Task: estimate the revTPSS result for BiPbPO$_{6}$ (#149).
Answer: hole eff. mass (directional harmonic avg.) 0.721 m₀

Q: What does DFT (PBEsol) give for RhCo6Pt (P4/mmm) (-4.5% biaxial strain in the (100) plane)?
A: The volume is 11 Å³/atom.

Q: What does rVV10 give for C10H4N4S4 (P21/c)?
A: The volume is 13 Å³/atom.
When it is measured, the volume is 13.06 Å³/atom (291 K, diffraction).

Q: What does HSE06 hybrid DFT give for TiPt2CoGe2 (P-6m2)?
A: The magnetization M is 0.3 μB/atom.

Task: estimate the r2SCAN meta-GGA result for FeNi (#131) (started as P42/mmc).
Answer: lattice parameter along the a axis 3.530 Å, cell length c 7.181 Å, D$_{calc}$ 8.505 g/cm^3, ⟨d$_{NN}$⟩ 2.496 Å and minimum nearest-neighbour distance for Ni 2.496 Å
Measurements on FeNi (tetrataenite, P4/mmm) find a density of 8.28 g/cm³.

Q: What does rev-vdW-DF2 give for NdS$_{3}$ (#63) (at 0.5 GPa)?
A: The density of states N(E) averaged over approximately E$_{F}$ ± 0.2 eV is 0.677 states/eV per atom, the DOS spin polarization near E$_{F}$ is 73.97 % and the maximum spin magnetic moment on a single atom is 2.804 μB.

Q: What does HSE06 hybrid DFT give for silver(I) arsenate (#218) (at 4 GPa) (remark: doubtful)?
A: The calculated band gap is 1.2 eV.
When Ag3AsO4 (P-43n) is measured, the optical gap is 1.55 eV (from a Tauc plot for direct transitions, at an unstated temperature, by diffuse reflectance, on a powder).

Task: estimate the DFT-LDA result for tin monosulfide (#129) (started as P4/nmm) (remark: doubtful: it includes the strain energy of another functional's geometry).
Answer: heat of formation -0.4 eV atom⁻¹
As measured, SnS (Pnma) has a formation enthalpy of -24 kcal/mol (298 K).